Crystal & Symmetry & Case & Method & Remark & Result & expt. \\
\hline
cotunnite-type magnesium hydride & - & - & WC & - & calculated minimum direct energy gap 3.200 eV & - \\
Mn2AlB2 MAB phase & Cmmm & spins alternating (001) planes & LDA & - & density of states N(E) averaged over approximately E_F ± 0.4 eV 0.564 states/eV per atom; highest spin magnetic moment among all atomic sites 0.622 μ_B & Mn2AlB2 (Cmmm): ordered moment 0.71 μB (for Mn, 1.6 K, neutron powder diffraction) \\
HfTiC2 & P-6m2 & - & MACE-MPA-0 (machine-learned potential) & doubtful: it relaxed to a cell whose proportions differ from the given one's by over 8% & mean atomic volume 12 Å^3/atom & - \\
corundum-type indium oxide & - & (0001) in-plane biaxial strain of +2.4% & LAK & - & conduction-band effective mass 0.18 m0 & unstrained In2O3 (Ia-3): electron mass 0.3 m_e (crystalline) \\
monoclinic GaInCu2O4 & C2/m & P = 5 GPa & MACE-MPA-0 (machine-learned potential) & without LO-TO splitting & highest phonon wavenumber at q = 0 (without LO–TO splitting) 642 cm^-1 & - \\
tetragonal WSi2 & I4/mmm & - & GGA-PBE & - & mean atomic volume 14 Å^3/atom & volume 13.48 Å³/atom (diffraction) \\
orthorhombic AlAuF4 & Cmmm & - & r²SCAN & doubtful & hole effective mass (harmonic mean over directions) 1.688 m0 & - \\
Sc2InN3 & P-3m1 & - & revPBE & - & hole effective mass (harmonic mean over directions) 0.425 m0 & - \\
TmN & Fm-3m & - & GGA-PBEsol & not the ground state & density of states N(E) averaged over approximately E_F ± 0.2 eV 3.868 states/eV per atom; mean carrier speed at the Fermi energy 0.675 10⁵ m/s; spin polarization P close to the Fermi level -92.53 %; highest spin magnetic moment among all atomic sites 1.708 μ_B & - \\
fluorite-type SrCl2 & Fm-3m & +2% biaxial strain in the (001) plane & GGA-PBEsol & - & density ρ 3.105 g/cm3; mean nearest-neighbor separation 3.020 Å; shortest bond length from Sr to its first coordination sphere 3.020 Å; longest Sr bond length in the first coordination shell 3.020 Å; out-of-plane strain normal to (001) -1.045 % & unstrained SrCl2 (cubic, Fm-3m): density 3.05 g/cm³ \\
trigonal Cs3SbAsBr9 & P3m1 & - & GGA-PBE & - & conduction-band effective mass 0.44 m0 & - \\
rhombohedral Mn2SeTe & R-3m & sheared by +1.2% between the [11-20] and [1-100] axes & GGA-PBEsol & - & net magnetic moment μ 0.0 μB/atom & - \\
RbKZn2F6 & Fm-3m & - & GGA-PBE & - & calculated minimum direct energy gap 3.707 eV & - \\
rhombohedral In2Sc3N5 & R-3m & (0001)-plane biaxial strain: +1.5%, cell clamped out of plane & MACE-MPA-0+D3(BJ) (machine-learned potential) & - & lowest optical phonon frequency at Γ (imaginary shown as negative) 72.22 cm^-1 & - \\
trigonal Li3Na3Sb2 & P3m1 & - & HSE06@PBE & - & calculated minimum direct energy gap 1.524 eV & - \\
rhombohedral LaRbS2 & R-3m & -0.8% [0001] uniaxial strain & MACE-MPA-0+D3(BJ) (machine-learned potential) & - & mean atomic volume 30 Å^3/atom & unstrained LaRbS2 (R-3m): volume 30.54 Å³/atom (293 K, diffraction) \\